Simulation summary

* As2 Ga2 In1 N1 (space group P3m1): PBE+D3(BJ) computed band-gap energy 0.0 eV
* Br3 Cl5 Zr2 (space group P1), -2% biaxial strain in the (001) plane: PBE+D3(BJ) computed band-gap energy 3.1 eV
* Al1 Cu2 Ga1 Te4 (space group I-4), -1.2% uniaxial strain along [100]: DFT (PBE) cell parameter along the c axis 12.20 Å, crystal density 5.419 g/cc, mean distance to the closest neighbouring atom 2.614 Å, shortest Cu–X distance (X in the first shell) 2.595 Å, maximum first-shell Cu–neighbour separation r_max 2.596 Å, ⟨ε_⊥⟩ 0.429 %
* Al4HfZrC5 (space group R3m): PET-MAD-S 1.6 (machine-learned potential) incompressibility 177 GPa
* O6 Pb2 Sn1 Ti1 (space group P4mm): DFT-LDA computed band-gap energy 1.6 eV
* Hf1 O9 Pb3 Zr2 (space group P3m1), +3% biaxial strain in the (0001) plane, other dimensions held: DFT (PBEsol) strain energy E_s 25.16 meV/atom, ⟨σ_∥⟩ (tension positive) 9.144 GPa
* C1 Cl4 O1 Sc4, 2D sheet: r2SCAN meta-GGA electronic density of states near the Fermi level (within about 0.2 eV) 0.296 states/eV per atom
* L12 Pt3Ga: RPBE (remark: doubtful: it includes the strain energy of another functional's geometry) formation enthalpy -0.4 eV per atom; vs observed: formation enthalpy -165 kJ/mol (powder, direct synthesis calorimetry at 1373 K)
* Al1 Co2 Cu1 O4 (space group C2/m), at 6 GPa: DFT-LDA volume per atom 9 Å3/atom
* beta-Sn (space group I41/amd): r2SCAN meta-GGA volume per atom 28 Å3/atom; vs observed: volume 27.05 Å³/atom (diffraction)
* Se4 Ti1 W1 (space group P-6m2): LAK (remark: doubtful) electronic density of states near the Fermi level (within about 0.2 eV) 0.161 states/eV per atom
* Al1 Ga1 In1 P3 (space group P3m1): SCAN computed minimum direct band gap 1.356 eV
* cubic perovskite PbTiO3: DFT (PBE) G_Hill 92.89 GPa, VRH Young's modulus 236.7 GPa, elastic stiffness constant C11 284.1 GPa, elastic stiffness constant C12 120.0 GPa, elastic stiffness constant C44 100.9 GPa; vs observed: C11 234 GPa (cubic paraelectric, 783 K), C44 62 GPa (cubic paraelectric, 783 K); PbTiO3 (P4mm): Young's modulus 81 GPa (298 K)
* MgZn3O4 (space group P-4m2): DFT (PBEsol) (remark: without LO-TO splitting) highest-frequency Γ mode without LO–TO splitting 593 cm-1
* O1 Pb1, 2D sheet, -3% uniaxial strain in its plane, at right angles to a shortest lattice vector: DFT (PBEsol) CBM depth below vacuum 2.0 eV
* O2 Si1 (space group P6222): rSCAN (remark: doubtful: it includes the strain energy of another functional's geometry) relative energy E_rel (reference: Pna21 structure) 5.74 meV/atom
* C1 Ge1 Pb1 Sn1 (space group P-4m2): DFT (PBE) crystal density 7.049 g/cc, mean distance to the closest neighbouring atom 2.446 Å, cell length a 4.030 Å, cell parameter along the c axis 11.91 Å, average Pb-site bond length (2 nearest neighbors) 2.397 Å
* Te2 W1, 2D sheet, +1% biaxial strain in its plane: PET-OMAD-S (machine-learned potential) min. optical phonon freq. at Γ (imag. as negative) 119.6 cm-1
* Ag1 Au1 Pd4 Sn4 (space group Pm), +4.5% shear strain between [100] and [010]: LAK electronic density of states near the Fermi level (within about 0.2 eV) 0.303 states/eV per atom
* Hg2 Pb2 S5 Sn1 (space group R3m): DFT-LDA formation enthalpy -0.5 eV per atom
* Cl2 Ga1 (space group Pnna), +3% biaxial strain in the (001) plane, other dimensions held: DFT (PBE) computed band-gap energy 3.8 eV
* Cd1 Pb1 Se1 Te1 (space group R3m), +1.6% uniaxial strain along [0001]: r2SCAN meta-GGA min. optical phonon freq. at Γ (imag. as negative) 40.25 cm-1
* B2 Fe2 Y1 (space group I4/mmm), -3% biaxial strain in the (100) plane: DFT (PBE) electronic density of states near the Fermi level (within about 0.2 eV) 0.731 states/eV per atom, spin polarisation near the Fermi level -41.59 %, max. atomic spin moment m_s 0.703 Bohr magnetons, strain energy E_s 19.62 meV/atom, ⟨σ_∥⟩ (tension positive) -8.788 GPa
* Br2 Co1, 2D sheet: MS2 E_vac − E_VBM 6.1 eV